{"formula": "CrAgSr2O4", "sg": "#123", "xc": "PBE", "remark": "not the ground state", "density of states within about 0.2 eV of the Fermi level [states/eV per atom]": 0.231, "spin polarisation near the Fermi level [%]": 75.41, "largest spin moment on one atom [μB]": 2.993}
{"formula": "MoWTaP3", "sg": "#146", "xc": "PBEsol", "density of states within about 0.2 eV of the Fermi level [states/eV per atom]": 0.502}
{"formula": "PbSiBi2", "sg": "#160", "case": "with the lattice vectors of PbGeBi2", "xc": "LDA", "density of states within about 0.2 eV of the Fermi level [states/eV per atom]": 0.594, "mean Fermi velocity [10⁵ m/s]": 8.180}
{"formula": "TiTaC2", "sg": "Pmmn", "case": "+1.6% uniaxial strain along [100]", "xc": "PBEsol", "density of states within about 0.2 eV of the Fermi level [states/eV per atom]": 0.297, "energy relative to the unstrained cell [meV/atom]": 4.365, "uniaxial stress, positive in tension [GPa]": 8.166}
{"formula": "Hg2SrAs2", "sg": "#139", "xc": "PBE", "density of states within about 0.2 eV of the Fermi level [states/eV per atom]": 0.401}
{"formula": "TiHf2Se4Te2", "sg": "#156", "xc": "rev-vdW-DF2", "density of states within about 0.2 eV of the Fermi level [states/eV per atom]": 0.349}
{"formula": "CsCl-type AuLu", "xc": "PBE", "density of states within about 0.2 eV of the Fermi level [states/eV per atom]": 0.492, "mean Fermi velocity [10⁵ m/s]": 7.163}
{"formula": "CsCl-type AlTi", "xc": "r²SCAN", "density of states within about 0.2 eV of the Fermi level [states/eV per atom]": 0.955, "mean Fermi velocity [10⁵ m/s]": 3.148, "energy relative to the P-6m2 structure [meV/atom]": -39.15}
{"formula": "HfNbSi2", "sg": "Pmmm", "xc": "LDA", "density of states within about 0.2 eV of the Fermi level [states/eV per atom]": 0.551, "mean Fermi velocity [10⁵ m/s]": 5.258}
{"formula": "RuPd2Pt3Si3", "sg": "Amm2", "xc": "WC", "density of states within about 0.2 eV of the Fermi level [states/eV per atom]": 0.453}
{"formula": "fcc ScH2", "xc": "PBEsol", "density of states within about 0.2 eV of the Fermi level [states/eV per atom]": 0.233, "mean Fermi velocity [10⁵ m/s]": 5.660, "Drude plasma energy (mean over directions) [eV]": 4.789, "resistivity times mean free path, ρλ (mean over directions) [10⁻¹⁶ Ω m²]": 12.41}
{"formula": "MoTaSe4", "sg": "#10", "xc": "LDA (VWN)", "density of states within about 0.2 eV of the Fermi level [states/eV per atom]": 0.533}
{"formula": "MoCSi", "sg": "I4mm", "case": "+2% biaxial strain in the (001) plane", "xc": "LDA", "density of states within about 0.2 eV of the Fermi level [states/eV per atom]": 0.714, "mean Fermi velocity [10⁵ m/s]": 4.289}
{"formula": "CoTi", "sg": "#221", "case": "biaxially strained by +1.5% in the (001) plane, cell otherwise fixed", "xc": "r²SCAN", "density of states within about 0.2 eV of the Fermi level [states/eV per atom]": 0.595, "mean Fermi velocity [10⁵ m/s]": 4.109, "spin polarisation near the Fermi level [%]": 64.20, "largest spin moment on one atom [μB]": 1.424, "energy relative to the unstrained cell [meV/atom]": 6.007, "mean in-plane stress, positive in tension [GPa]": 5.253}
{"formula": "Ni2PdPtGe4", "sg": "#6", "xc": "r²SCAN", "density of states within about 0.2 eV of the Fermi level [states/eV per atom]": 0.263}
{"formula": "FeCoLa2O6", "sg": "#123", "xc": "LDA+U", "density of states within about 0.2 eV of the Fermi level [states/eV per atom]": 0.217, "spin polarisation near the Fermi level [%]": -26.27, "largest spin moment on one atom [μB]": 4.109}
{"formula": "V2C", "sg": "#164", "xc": "PBE", "density of states within about 0.2 eV of the Fermi level [states/eV per atom]": 0.523, "mean Fermi velocity [10⁵ m/s]": 2.082}
{"formula": "Co", "sg": "#225", "measured": "Young's modulus = 199.7 GPa (β (fcc), 298 K), C11 = 225 GPa (298 K); Co (P63/mmc): shear modulus = 80 GPa (298 K)", "xc": "r²SCAN", "density of states within about 0.2 eV of the Fermi level [states/eV per atom]": 0.640, "mean Fermi velocity [10⁵ m/s]": 5.502, "spin polarisation near the Fermi level [%]": -60.25, "shear modulus (Hill average) [GPa]": 109.3, "Young's modulus (Hill average) [GPa]": 280.0, "elastic constant C11 [GPa]": 288.7}
{"formula": "TiNbSiGe", "sg": "#6", "case": "with the lattice vectors of ZrTiSiGe", "xc": "PBE", "density of states within about 0.2 eV of the Fermi level [states/eV per atom]": 0.610}
{"formula": "Pt4MgLi", "sg": "#174", "case": "biaxially strained by +3.6% in the (0001) plane, cell otherwise fixed", "xc": "LAK", "density of states within about 0.2 eV of the Fermi level [states/eV per atom]": 0.498}
{"formula": "GeSi3C", "sg": "R3m", "xc": "GFN1-xTB (tight binding)", "density of states within about 0.2 eV of the Fermi level [states/eV per atom]": 0.083, "shear modulus (Hill average) [GPa]": 37.89, "Young's modulus (Hill average) [GPa]": 100.4, "elastic constant C11 [GPa]": 131.1, "elastic constant C12 [GPa]": 77.50, "elastic constant C13 [GPa]": 59.86}
{"formula": "Ru4NbTa3", "sg": "#47", "case": "pressurized to 6 GPa", "xc": "BLYP", "density of states within about 0.2 eV of the Fermi level [states/eV per atom]": 0.880}
{"formula": "RuScGe", "sg": "#189", "case": "(0001) plane strained biaxially by -3.6%", "xc": "LDA", "remark": "doubtful", "density of states within about 0.2 eV of the Fermi level [states/eV per atom]": 0.509}
{"formula": "Nb2TaZrN4", "sg": "#187", "case": "ε_[0001] = +3%, uniaxial", "xc": "PBEsol", "density of states within about 0.2 eV of the Fermi level [states/eV per atom]": 0.218, "energy relative to the unstrained cell [meV/atom]": 16.77, "uniaxial stress, positive in tension [GPa]": 16.75}
{"formula": "SnAlCoMn", "sg": "#216", "xc": "r²SCAN", "density of states within about 0.2 eV of the Fermi level [states/eV per atom]": 0.274, "mean Fermi velocity [10⁵ m/s]": 5.333, "spin polarisation near the Fermi level [%]": 2.84, "largest spin moment on one atom [μB]": 3.559}
{"formula": "VS2", "sg": "#74", "xc": "PBE", "density of states within about 0.2 eV of the Fermi level [states/eV per atom]": 0.318, "spin polarisation near the Fermi level [%]": 92.93, "largest spin moment on one atom [μB]": 1.377}
{"formula": "rock-salt GaAs", "sg": "Fm-3m", "xc": "PBEsol", "density of states within about 0.2 eV of the Fermi level [states/eV per atom]": 0.543, "mean Fermi velocity [10⁵ m/s]": 9.691}
{"formula": "Cu", "sg": "Fm-3m", "measured": "shear modulus = 45 GPa (approximate), Young's modulus = 130 GPa (fcc), C11 = 168.3 GPa (single crystal, 298 K), C12 = 121.4 GPa (fcc)", "xc": "revTPSS", "density of states within about 0.2 eV of the Fermi level [states/eV per atom]": 0.292, "mean Fermi velocity [10⁵ m/s]": 11.06, "shear modulus (Hill average) [GPa]": 66.90, "Young's modulus (Hill average) [GPa]": 178.3, "elastic constant C11 [GPa]": 221.9, "elastic constant C12 [GPa]": 155.8}
{"formula": "fcc Sb", "xc": "r2SCAN+D3(BJ)", "density of states within about 0.2 eV of the Fermi level [states/eV per atom]": 0.669, "mean Fermi velocity [10⁵ m/s]": 14.52}
{"formula": "BiGa", "sg": "#166", "xc": "PBEsol", "density of states within about 0.2 eV of the Fermi level [states/eV per atom]": 0.543}
{"formula": "TiHfN", "sg": "#65", "xc": "PW91", "density of states within about 0.2 eV of the Fermi level [states/eV per atom]": 0.467}
{"formula": "SnNi2Sc2", "sg": "#127", "case": "ε_[001] = +0.75%, uniaxial", "xc": "LDA", "density of states within about 0.2 eV of the Fermi level [states/eV per atom]": 0.694}